{"compound": "Al1 Ga1 In2 N5 Sc1", "space_group": "Cm, no. 8", "method": "Hartree-Fock", "volume [Å³/atom]": 13}
{"compound": "Al6 Pd1", "space_group": "P4/mmm, no. 123", "method": "PBEsol", "volume [Å³/atom]": 17}
{"compound": "Cu1 Sc1 Se2", "space_group": "R-3m, no. 166", "method": "HSE06", "volume [Å³/atom]": 25}
{"compound": "Ru1 Ta1", "space_group": "P4/mmm, no. 123", "system": "-1% biaxial strain parallel to (100)", "method": "TPSS", "volume [Å³/atom]": 16, "expt.": "unstrained Ru1 Ta1 (P4/mmm): volume = 15.37 Å³/atom (diffraction)"}
{"compound": "Al4 S1 Se4 Te1", "space_group": "Pmm2, no. 25", "system": "+1.5% biaxial strain parallel to (100)", "method": "r2SCAN", "volume [Å³/atom]": 29}
{"compound": "BaB2PbO6", "space_group": "R-3", "method": "PBEsol", "volume [Å³/atom]": 14}
{"compound": "Bi4 Cu1 Pd3 Sr2", "space_group": "P-4m2, no. 115", "method": "HSE06", "volume [Å³/atom]": 25}
{"compound": "KAlSiO4", "space_group": "I-4", "system": "-1% biaxial strain in the (001) plane", "method": "PET-MAD-S 1.6 (machine-learned potential)", "volume [Å³/atom]": 15, "expt.": "unstrained KAlSiO4 (P63): volume = 14.35 Å³/atom (diffraction)"}
{"compound": "Ni3Cu2Ga", "space_group": "Cmmm", "system": "+3% uniaxial strain along [001]", "method": "r2SCAN", "volume [Å³/atom]": 11}
{"compound": "ordered GeSe0.5Te0.5", "space_group": "Cm, no. 8", "system": "+1.5% biaxial strain parallel to (001)", "method": "HSE06", "volume [Å³/atom]": 26}
{"compound": "MgPt4Ag", "space_group": "F-43m", "method": "HISS", "volume [Å³/atom]": 17}
{"compound": "Ni5 Pd5 Ta2", "space_group": "Pmmm, no. 47", "system": "ε_[010] = -3%, uniaxial", "method": "r2SCAN", "volume [Å³/atom]": 13}
{"compound": "wurtzite magnesium telluride", "system": "ε_[11-20] = -4.5%, uniaxial", "method": "r2SCAN", "volume [Å³/atom]": 33, "expt.": "unstrained MgTe (P63mc): volume = 32.42 Å³/atom (diffraction)"}
{"compound": "Ti2Co4CuRh", "space_group": "P4/mmm", "system": "at 5 GPa", "method": "PET-OMat-S (machine-learned potential)", "volume [Å³/atom]": 12}
{"compound": "germanium tetrafluoride (GeF4)", "space_group": "C2/c, no. 15", "system": "+1% biaxial strain parallel to (010)", "method": "rVV10", "volume [Å³/atom]": 14, "expt.": "unstrained GeF4 (I-43m): volume = 16.50 Å³/atom (diffraction)"}
{"compound": "C4 Cl4 S3", "space_group": "P-1, no. 2", "method": "PET-MAD-S 1.6+D3(BJ) (machine-learned potential)", "volume [Å³/atom]": 21, "expt.": "volume = 21.18 Å³/atom (180 K, diffraction)"}
{"compound": "MnGa2Se4", "space_group": "I-4", "method": "N12", "volume [Å³/atom]": 24, "expt.": "volume = 24.76 Å³/atom (diffraction)"}
{"compound": "Au2 Mg3 Pt1", "space_group": "P4/mmm, no. 123", "method": "PBEsol", "volume [Å³/atom]": 17}
{"compound": "Pd2 Rh5 Zn1", "space_group": "I4/mmm, no. 139", "method": "MACE-MPA-0 (machine-learned potential)", "volume [Å³/atom]": 14}
{"compound": "Cl1 N3 Pb1", "space_group": "P2_1/m, no. 11", "method": "MS1", "volume [Å³/atom]": 18}
{"compound": "Cd4 Mg1 S4 Te1", "space_group": "Imm2, no. 44", "method": "PET-OMAD-S (machine-learned potential)", "volume [Å³/atom]": 26}
{"compound": "Co6 Nb1 Ni3 Ti2", "space_group": "R3m, no. 160", "system": "+0.5% biaxial strain parallel to (11-20)", "method": "HSE06", "volume [Å³/atom]": 11}
{"compound": "4Hc-TaSe2", "space_group": "P63mc", "method": "BEEF-vdW", "volume [Å³/atom]": 24, "expt.": "volume = 21.75 Å³/atom (diffraction)"}
{"compound": "Au6 In1 Sr2", "space_group": "Fm-3m, no. 225", "system": "at 0.5 GPa", "method": "r2SCAN", "volume [Å³/atom]": 24}